Computed values

[r²SCAN] MgCrO4 (magnesium chromate(VI)) (#12): formation energy = -2.3 eV per atom; vs expt.: MgCrO4 (phase not stated): formation enthalpy -321.1 kcal/mol (298 K)
[r²SCAN] MnNiAs(210) (#62): work function = 4.4 eV
[r²SCAN] Sr22Nb10O47 (#1): density = 4.90 g/cm³, energy above competing phases = 57 meV/atom, cohesive energy = 6.12 eV/atom
[r2SCAN+rVV10] FeSb2Se4 (#12): exfoliation energy = 25.2 meV/Å², exfoliation energy without the dispersion term = 9.26 meV/Å²
[r2SCAN+rVV10] BiPS4 (bismuth tetrathiophosphate) (#73): volume = 24 Å³ per atom; vs expt.: volume 24.13 Å³/atom (diffraction)
[r²SCAN] Ti6Co7Ga16 (I4/mmm): volume = 14 Å³ per atom
[r2SCAN+rVV10] Sb8Se3 (#166): density = 6.25 g/cm³, energy above competing phases = 19 meV/atom, cohesive energy = 2.88 eV/atom, states at Fermi level = 0.06 per eV per atom
[r²SCAN] HfNi12Ga3 (Im-3m): density = 9.89 g/cm³, energy above competing phases = 18 meV/atom, cohesive energy = 4.74 eV/atom, states at Fermi level = 0.76 per eV per atom
[r²SCAN] YPd4Si2 (Pnma), (210) surface: surface energy = 1.4 J/m²
[GGA-PBEsol] Heusler MgNi2In(331) (#225), spin-paired calculation: work function = 4.1 eV
[HSE] matteuccite (NaHSO4·H2O): calculated least direct gap = 7.58 eV
[r²SCAN] Ba3Ru2O9(0001) (#166), slab: large: adsorption energy of H by r2SCAN = -1.59 eV
[r²SCAN] Zr4RhAg (#123): magnetic moment = 0.0 μB per atom
[HSE] LaNb7O12 (P21/c): volume = 12 Å³ per atom
[r2SCAN, of the electrons alone, at long wavelengths] CaSiF6 (calcium fluosilicate) (#225): refractive index = 1.336, birefringence = 0.000
[PBE0] AuGe2Si21O48 (#5): calculated band gap = 2.0 eV